Computed values

PBEsol gives monoclinic MgCd5Hg2Se8 (Cm) a formation energy of -0.56 eV/atom.

r2SCAN predicts that NiTa2O6 (P42/mnm) has a largest spin moment on one atom of 1.677 μB. When it is measured, the ordered moment is 1.93 μB (for Ni, at 2 K, by neutron diffraction, on a powder).

HSE06 predicts that hexagonal VSn(10-10) surface (P6/mmm) (t_film = 12.5 Å) has a computed band gap of 0.00 eV.

HSE06 predicts that monoclinic SnGeSi4N8 (Pm) has a computed band gap of 4.27 eV.

HSEsol predicts that a (110) slab of Mg2AuAg (ca. 9 Å thick) has a computed band gap of 0.00 eV.

r2SCAN+D3(BJ)-ATM gives orthorhombic ScZrZn2(010) surface (Cmcm) (t_film = 9.3 Å) a surface energy of 1.80 J/m2.

r2SCAN gives RhCo4 (I4/mmm) a lowest optical phonon at the zone centre (negative if imaginary) of 117.2 cm⁻¹.

r2SCAN gives neutral antisite tellurium on the titanium sublattice in trigonal TiMoSe3Te (P3m1) (simulation box of 24 atoms) a density of states within about 0.4 eV of the Fermi level of 0.271 states/eV per atom.

r2SCAN+rVV10 predicts that a neutral vacant sulfur site (next to 1 Mo and 2 Nb) in a sheet of VMoNbS6 (simulation box of 27 atoms) (remark: doubtful) has an electron affinity of 6.05 eV.

PBEsol gives Sc3Si5 (P1) a density of states within about 0.4 eV of the Fermi level of 0.308 states/eV per atom.

PET-OMat-S (machine-learned potential) gives an arsenic dopant on an antimony site in orthorhombic Cs2TlSb (Imm2) (substituted fraction x = 1/9) a substitution energy of 0.14 eV.

HSE06 predicts that a neutral vacant germanium site (site 1 of 2) in tetragonal ScGe2TaO8 (I-4m2) (simulation box of 24 atoms) (remark: doubtful: differences from other cells or methods may come from unequal k-meshes, smearings or other settings) has a largest spin moment on one atom of 0.819 μB.

SG4 predicts that a neutral vacant zirconium site (next to 6 Te) in trigonal Zr3Se2Te4 (P-3m1) (simulation box of 36 atoms) has a density of states within about 0.4 eV of the Fermi level of 0.422 states/eV per atom.

HSE12s predicts that Ba2RuO2Se2 (C2/m) has a net magnetic moment of 0.29 μB/atom.

HSE06 gives a zirconium dopant on an aluminum site in chalcopyrite silver aluminium selenide (I-42d) (substituted fraction x = 1/10) a substitution energy of 0.20 eV.

r2SCAN+SOC gives a neutral vacant magnesium site in tetragonal Ca2MgAu (P4/mmm) (simulation box of 32 atoms) a density of states within about 0.4 eV of the Fermi level of 0.631 states/eV per atom.

TASK predicts that monoclinic Li2Al2SeTe3 (C2) has a mean electron effective mass of 0.39 m_e.

LDA predicts that CaCo2BP (I4mm) has a computed band gap of 0.00 eV.

r2SCAN gives Ca4BiTe2I (I4/mmm) a hole mass (harmonic mean over directions) of 0.460 m_e.

PBEsol gives orthorhombic Al2BAs3(010) surface (Imm2) (t_film = 5.7 Å) a work function of 4.56 eV.

mBEEF gives a neutral vacant zirconium site in rhombohedral ZrTa3C4 (R-3m) (simulation box of 32 atoms) a density of states within about 0.4 eV of the Fermi level of 0.272 states/eV per atom.

PBEsol predicts that tetragonal Li4Rh2AlGa (P-4m2) has a density of states within about 0.4 eV of the Fermi level of 0.310 states/eV per atom and an energy of mixing from Li2RhGa and Li2RhAl in the F-43m structure of -1.044 meV/atom.

r2SCAN gives beta′-TiNi2Al a lattice constant a of 5.846 Å, a density of 6.390 g/cm³, a mean distance to the nearest neighbour of 2.532 Å and a mean distance from Ni to its 8 nearest neighbours of 2.532 Å. Measurements on it find a = 5.87 Å and a density of 6.38 g/cm³ (DO3).

PBEsol gives a neutral vacant cadmium site (site 1 of 2) in hexagonal cadmium sulphide (CdS) (P63mc) (simulation box of 32 atoms) (remark: doubtful: the moment doesn't fit the electron count, so bands are partly filled on this k-mesh) a net spin moment of the cell of 0.700 μB and a largest spin moment on one atom of 0.084 μB.

r2SCAN+SOC predicts that a neutral native carbon interstitial in monoclinic HfTa2Nb2C5 (C2/m) (30-atom cell, chemical potentials of the pure elements) (remark: doubtful: it includes the strain energy of another functional's geometry) has a formation energy of 5.02 eV.

r2SCAN predicts that orthorhombic Ba2Au3Zn4Sn (C222) has a lattice constant a of 6.564 Å, a lattice constant b of 6.566 Å and a lattice constant c of 10.79 Å.

r2SCAN predicts that a zinc dopant on a cobalt site in hexagonal CoNiCu2 (P-6m2) (12.5% Zn substitution) has a density of states within about 0.4 eV of the Fermi level of 0.766 states/eV per atom, a spin polarisation near the Fermi level of -50.04 %, a net spin moment of the cell of 15.22 μB and a largest spin moment on one atom of 1.937 μB.

SevenNet-l3i5 (machine-learned potential) gives Mo8Cr (I4/mmm) a shear modulus (Hill average) of 36.32 GPa, a Young's modulus (Hill average) of 104.2 GPa, an elastic constant C11 of 339.4 GPa, an elastic constant C12 of 221.5 GPa, an elastic constant C13 of 223.6 GPa and an elastic constant C33 of 354.1 GPa.

PBEsol gives orthorhombic InB4Sb5(100) surface (Imm2) (t_film = 5.6 Å) a work function of 4.66 eV.

PBEsol gives monoclinic Gd2SCl4 (C2/c) a shortest distance between two atoms of 2.712 Å.

HSE06 predicts that the (11-20) surface of Sc2Pd3Sn2 (R3m) (4.5 Å film) (remark: doubtful: it includes the strain energy of another functional's geometry) has a surface energy of 1.21 J/m2.

HSE06 predicts that tetragonal KCdAs (P4/nmm) has a lattice constant a of 4.580 Å, a lattice constant c of 7.960 Å, a density of 4.504 g/cm³, a mean distance to the nearest neighbour of 3.020 Å and a shortest distance between two atoms of 2.811 Å.